spinel Al2CdSe4, on the lattice of CdCr2Se4 by DFT-HSE06 => calculated VBM–CBM gap 2.43 eV [experimental value: unstrained Al2CdSe4 (I-4): band gap = 3.08 eV (13 K, optical energy gap)]
NaLaZr2O6 in Fm-3m by PBE0@PBE => calculated VBM–CBM gap 5.43 eV
ordered PbZr0.5Ti0.5O3 in #25 by revPBE => calculated VBM–CBM gap 2.39 eV
Hf2VWMn4 in R-3m by DFT-r2SCAN (remark: doubtful) => calculated VBM–CBM gap 0.00 eV